Calculated properties

| compound | symmetry | system | method | remark | result | measured |
|---|---|---|---|---|---|---|
| ZrTiN2 | #65 | (010) biaxial strain, ε = +1% | r2SCAN | - | atomic volume 11.0 Å³ per atom | - |
| Cd2SSe | #156 | (0001) biaxial strain, ε = -0.5% | rSCAN | - | theoretical VBM–CBM gap 1.05 eV | - |
| 4H-SiC | #186 | P63mc before relaxation | PET-OMAD-S+D3(BJ) (machine-learned potential) | - | energy relative to the P3m1 phase 0.04 meV atom⁻¹ | - |
| Sr2ZrRuO6 | #25 | - | PBE | - | formation energy -2.52 eV/atom | - |
| YTaO4 | #115 | 6 GPa | PBE | - | a-axis lattice constant 3.560 Å; length of lattice vector c 5.343 Å; mass density 8.186 g/cm3; avg. NN distance rNN 2.099 Å; minimum first-shell coordination distance d_min of O 2.025 Å; maximum first-shell bond length around oxygen 2.559 Å | YTaO4 (phase not stated) at ambient pressure: density 7.5 g/cm³ (Nb-activated phosphor) |
| Sn2ZnTe3 | P-3m1 | - | SevenNet-0 (machine-learned potential) | - | lowest optical-branch frequency at the BZ center (negative for an imaginary mode) -39.15 1/cm | - |
| PtPb4 | #68 | - | PET-OMat-S (machine-learned potential) | - | highest Gamma-point phonon wavenumber of the calculated cell 105.0 1/cm | - |
| TiSi | #194 | - | r2SCAN | - | avg. Fermi velocity vF 3.901 10⁵ m/s; Voigt–Reuss–Hill shear modulus 48.16 GPa; E_VRH 126.9 GPa; energy relative to the Pnma phase 390.7 meV atom⁻¹; Poisson's ratio (Voigt–Reuss–Hill average) 0.317 | TiSi (Pnma): Young's modulus 264 GPa (polycrystal, nanoindentation at 50 mN) |
| TiMo6 | #69 | (010) in-plane biaxial strain of -2.4%, no out-of-plane cell relaxation | PBEsol | - | average DOS within approximately ±0.2 eV of the Fermi level 0.675 states/eV per atom; average in-plane stress (tensile positive) -15.35 GPa | - |
| Ti2N2O | Cmc21 | +0.5% uniaxial strain along [100] | PBE | doubtful: the k-points may have missed a band edge, or a crossing of bands | electron effective mass m* 0.96 m0 | - |
| CdAl2Se2Te2 | #40 | C2-ordered, unlike-pair fraction 50% | PBEsol | - | formation energy -0.53 eV/atom | - |
| InGa3Al2As6 | #156 | (11-20) biaxial strain, ε = +0.5% | r2SCAN | - | hole effective mass mh* harmonically averaged over directions 0.212 m0; energy difference ΔE with respect to the unstrained lattice 0.509 meV atom⁻¹; average in-plane stress (tensile positive) 0.755 GPa | - |